DFT results

Task: estimate the DFT (PBEsol) result for a (101) film of Pb₂AlHf₅ (thickness: approx. 7 Å).
Answer: computed band gap Eg 0.00 eV

Task: estimate the vdW-DF result for NiRb₄O₄ [C2/m, no. 12].
Answer: net spin moment 0.22 μ_B/atom

Task: estimate the SevenNet-0 (machine-learned potential) result for Zn₉Hf₂Sc [C2/m, no. 12].
Answer: shear modulus (VRH average) 23.92 GPa, E_Hill 66.26 GPa, polycrystalline Poisson's ratio ν (Hill average) 0.385, polycrystalline P-wave velocity 3.924 km s⁻¹, vt (polycrystal) 1.696 km s⁻¹ and Debye characteristic temperature from elastic data 224.1 K

In experiments on HgTl2GeTe4 (I-42m), the volume is 30.85 Å³/atom (175 K, diffraction).
Q: What does r2SCAN meta-GGA give for HgTl₂GeTe₄ [I-42m, no. 121]?
A: The mean atomic volume is 32.9 Å³/atom.

Q: What does HSEsol give for a (11-20) film of RuMoGe (~8 Å thick, indexed on the ordered crystal's axes, outermost Ru replaced by Pd)?
A: The computed band gap Eg is 0.00 eV.

Q: What does DFT (PBEsol) give for Ag₄La₃Mg₄ [Immm, no. 71]?
A: The density of states within about 0.4 eV of the Fermi energy is 0.866 states/eV per atom.

Q: What does r2SCAN meta-GGA give for CuNi₂Ge₄ [R-3m, no. 166]?
A: The lattice parameter along the a axis is 3.828 angstrom, the c-axis lattice parameter is 24.41 angstrom, the calculated density is 7.578 g/cm^3, the average nearest-neighbor distance is 2.404 angstrom and the minimum distance between any two atoms is 2.370 angstrom.

Task: estimate the HISS result for the (110) surface of MnNi2Zn [Fm-3m] (8.0 Å film) (remark: doubtful: it includes the strain energy of another functional's geometry).
Answer: surface energy γ 1.63 J/m²

Q: What does r2SCAN meta-GGA give for the (001) surface of PdBaSi [P2₁3, no. 198] (10.0 Å thin film)?
A: The density of states within about 0.2 eV of the Fermi energy is 0.585 states/eV per atom.

Task: estimate the MACE-MPA-0 (machine-learned potential) result for a neutral vacant Ge site (Va_Ge) (site 5 of 6) in Sn₄Ge₃ [P1, no. 1] (Ge-rich limit, 28-atom supercell).
Answer: formation energy E_f 0.60 eV

Q: What does HSE06 hybrid DFT give for the (110) surface of AuLa₂Ge [Fm-3m, no. 225] (7.9 Å thin film)?
A: The density of states within about 0.2 eV of the Fermi energy is 0.662 states/eV per atom.

Q: What does r2SCAN meta-GGA give for a neutral vacant Br site (Va_Br) in AgLaFr₂Br₆ [Fm-3m, no. 225] (periodic cell with 40 atoms)?
A: The avg. 1NN radial relaxation around the defect (+ outward, − inward) is -0.929 angstrom and the maximum atomic displacement in the host lattice is 1.615 angstrom.

Task: estimate the r2SCAN meta-GGA result for Ba2IrZn6 [P-3m1].
Answer: formation enthalpy -0.18 eV/atom

Q: What does HSE06 hybrid DFT give for the (11-20) surface of Ga₂Cu₃NiHf₂ [P3m1, no. 156] (4.1 Å thin film)?
A: The WF is 4.21 eV.

Q: What does DFT (PBEsol) give for Hg₃MgSeTe₃ [R3m, no. 160]?
A: The bulk modulus K is 42 GPa.

Q: What does HSE06 hybrid DFT give for SnHgLa₄Mg₂ [Pmmm, no. 47]?
A: The computed band gap Eg is 0.00 eV.